Calculated properties

Task: estimate the SCAN result for a two-dimensional structure of Mo2S2SeTe.
Answer: calculated widest DOS gap near the Fermi level E_F 1.442 eV and calculated electronic gap between occupied and empty levels 1.442 eV

Task: estimate the HSE06@PBE result for a neutral B-on-N antisite defect in boron nitride in Cmc2_1, orthorhombic (32-atom supercell at -3% (10-10) epitaxial strain).
Answer: calculated widest DOS gap near the Fermi level E_F 3.136 eV and calculated electronic gap between occupied and empty levels 1.815 eV
In experiments on undoped BN (phase not stated), the band gap is 6.4 eV (300 K, indirect).

Task: estimate the r2SCAN+D3(BJ)-ATM result for stishovite (silica).
Answer: calculated widest DOS gap near the Fermi level E_F 6.623 eV and calculated electronic gap between occupied and empty levels 6.623 eV
Experiment gives SiO2 (P42/mnm) an optical gap of 8.75 eV (single crystal, 290 K, optical absorption threshold).

Q: What does PBEsol give for marcasite iron(II) disulfide in Pnnm, orthorhombic?
A: The calculated widest DOS gap near the Fermi level E_F is 0.944 eV and the calculated electronic gap between occupied and empty levels is 0.944 eV.

Task: estimate the PBE result for a neutral O interstitial in LaYO3 in P3m1 (30-atom cell).
Answer: calculated widest DOS gap near the Fermi level E_F 3.871 eV and calculated electronic gap between occupied and empty levels 3.871 eV

Task: estimate the PBE0 result for chromium(II) fluoride in P2_1/c, monoclinic (with -1.2% equibiaxial strain applied parallel to (100)).
Answer: calculated widest DOS gap near the Fermi level E_F 4.429 eV, calculated electronic gap between occupied and empty levels 4.429 eV and highest spin moment of any atom 3.098 Bohr magnetons
Measurements on unstrained CrF2 (distorted rutile, P21/c) find an ordered moment of 4 μB (for Cr).

Task: estimate the r2SCAN result for a Sb substitutional on Pt in cooperite (platinum(II) sulfide) (substituted fraction x = 1/16).
Answer: calculated widest DOS gap near the Fermi level E_F 0.323 eV
In experiments on undoped PtS (P42/mmc), the optical gap is 0.8 eV (298 K).

Task: estimate the rVV10 result for a P substitutional on S (site 3 of 3) in ordered WS1.5Se0.5 in P3m1, trigonal (substituted fraction x = 1/12).
Answer: calculated widest DOS gap near the Fermi level E_F 0.713 eV and calculated electronic gap between occupied and empty levels 0.000 eV

Q: What does WC give for a neutral Ge-on-Si antisite defect (site 7 of 13) in GeSi13 in R3m, rhombohedral (42-atom simulation cell) (remark: doubtful: the k-points may have missed a band edge, or a crossing of bands)?
A: The calculated widest DOS gap near the Fermi level E_F is 0.568 eV and the calculated electronic gap between occupied and empty levels is 0.568 eV.

Task: estimate the vdW-DF-cx result for a neutral Sc-on-Y antisite in YSc2InN4 in C2/m (32-atom cell).
Answer: calculated widest DOS gap near the Fermi level E_F 0.943 eV and calculated electronic gap between occupied and empty levels 0.943 eV

Task: estimate the HSE06@PBE result for ordered Hf0.6Zr0.4S2 in P-3m1, trigonal.
Answer: calculated widest DOS gap near the Fermi level E_F 1.631 eV and calculated electronic gap between occupied and empty levels 1.631 eV

Q: What does HSE06@PBE give for CsSbS2 in P2_1/c, monoclinic?
A: The calculated widest DOS gap near the Fermi level E_F is 2.457 eV and the calculated electronic gap between occupied and empty levels is 2.457 eV.

Q: What does HSE06 give for InSi26C27 in F-43m, cubic?
A: The calculated widest DOS gap near the Fermi level E_F is 1.660 eV, the calculated electronic gap between occupied and empty levels is 0.000 eV and the highest spin moment of any atom is 0.096 Bohr magnetons.

Task: estimate the RPBE result for hexagonal gallium nitride.
Answer: calculated widest DOS gap near the Fermi level E_F 1.869 eV and calculated electronic gap between occupied and empty levels 1.869 eV
Experiment gives it a band gap of 3.42 eV (wurtzite, 300 K).

Task: estimate the HSE06 result for PbCd2Zn3Se6 in Cm.
Answer: calculated widest DOS gap near the Fermi level E_F 2.262 eV and calculated electronic gap between occupied and empty levels 2.262 eV

Task: estimate the LDA (VWN) result for Sc2Ge2Te5 in P-3m1.
Answer: calculated widest DOS gap near the Fermi level E_F 0.638 eV and calculated electronic gap between occupied and empty levels 0.638 eV